Calculated properties

With r2SCAN+rVV10, we obtain for a (10-12) slab of trigonal PbMg2I6 (space group P-3m1) (remark: perhaps lowered by a distortion) a surface energy γ of 0.07 J m⁻². With VASP (PBE, half hole), we obtain for the HS-Si-Si-OCH3 dimer structure a core-level shift (CLS) of O 1s of -0.46 eV and a Si 2p chemical shift for the left atom of 0.55 eV. Calculations on hexagonal Zr2TlN (space group P63/mmc) with r2SCAN yield a mass density of 9.40 g/cm3, a decomposition energy ΔE_d (compound minus competing phases) of -27 meV atom⁻¹, a cohesive energy of the solid of 5.68 eV atom⁻¹ and a DOS at the Fermi level of 0.44 per eV per atom. When it is measured, the density is 9.6 g/cm³ (M2AX (211 MAX phase), theoretical density from lattice parameters). With r2SCAN, we obtain for tetragonal Er2ScNi2 (space group P4/mbm) a mass density of 8.31 g/cm3, a decomposition energy ΔE_d (compound minus competing phases) of 40 meV atom⁻¹ and a DOS at the Fermi level of 0.72 per eV per atom. With r2SCAN, we obtain for trigonal KLaCu2Sb2 (space group P-3m1) a decomposition energy ΔE_d (compound minus competing phases) of 2 meV atom⁻¹ and a DOS at the Fermi level of 0.17 per eV per atom. Calculations on a neutral missing O atom in cubic Sr2MnZrO6 (space group Fm-3m) (O-rich) with r2SCAN+U yield an E_form of 4.38 eV. With r2SCAN, we obtain for orthorhombic GdCoGe (space group Pnma) a net magnetic moment μ of 0.00 μB/atom. Calculations on rhombohedral Ba2SbH (space group R-3m) with HSE06 yield a calculated E_g^dir of 2.20 eV. Calculations on cristobalite-type BPO4 (space group I-4) with r2SCAN yield a V/N of 10.5 Å^3/atom. When it is measured, the volume is 10.38 Å³/atom (diffraction). With r2SCAN, we obtain for a (100) slab of B1 VC a surface energy γ of 1.34 J m⁻². As measured, VC (Fm-3m) has a mean surface energy of 1.35 J/m². Calculations on tetragonal BaTcSi (space group P4/nmm) with PBE yield a calculated band gap E_g of 0.00 eV. Calculations on TaTc (space group Pm-3m) with r2SCAN+rVV10 yield a formation energy of -0.58 eV atom⁻¹. Calculations on orthorhombic Tb2Ni3Be3 (space group Amm2) with PBEsol yield a mass density of 7.69 g/cm3 and a DOS at the Fermi level of 0.61 per eV per atom. With HSE06, we obtain for cubic TlBi (space group Pm-3m) a mass density of 11.35 g/cm3. Calculations on half-Heusler HfRhSb with r2SCAN+D4 yield a net magnetic moment μ of 0.00 μB/atom. Calculations on a (001) slab of monoclinic ZnNiF6 (space group P21/c) (against: water) with r2SCAN+rVV10 yield an IE (semilocal DFT) of 10.14 eV and a semilocal EA of 8.33 eV. With HSE06, we obtain for trigonal LaGeSbO6 (space group P312) a calculated band gap E_g of 5.57 eV. Calculations on Nb Σ5(310) with B and C with VASP (PBEsol) yield an interfacial energy of the grain boundary of -0.497 J m⁻², a mean solute segregation energy of -1.93 eV per solute and a solute embrittlement potency (EP) of -1.36 eV per solute. With r2SCAN, we obtain for orthorhombic TaON (space group Pnma) an elastic shear modulus of 175 GPa and an E-modulus of 450 GPa. With r2SCAN, we obtain for monoclinic Mg4PtO6 (space group C2/m) a mass density of 5.64 g/cm3 and a cohesive energy of the solid of 5.02 eV atom⁻¹. Calculations on a (110) slab of orthorhombic RaNi12B6 (space group Cmcm) (nonmagnetic calculation) with r2SCAN yield a workfunction of 2.97 eV. Calculations on Ga on Sn's site in ThSnS4 (space group I41/a) with the study of a defect (r2SCAN+rVV10, against HSE06's band edges) yield an E_f(defect) at E_F = (E_V + E_C)/2 for the most favorable chemical potentials of 0.64 eV, a photon energy at the emission maximum of 0.85 eV and a defect capture barrier E_b (classical) of 0.32 eV. With VASP (PBEsol), we obtain for Si doped with 1×10¹⁵ cm⁻³ B an E_b of 40.3 meV, a root-mean-square radius √⟨r²⟩ of 2.90 nm and a temperature of free-carrier freeze-out of 71.2 K. With r2SCAN, we obtain for a (0001) slab of rhombohedral TiNb7B8S8 (space group R3m) a surface energy γ of 0.04 J m⁻².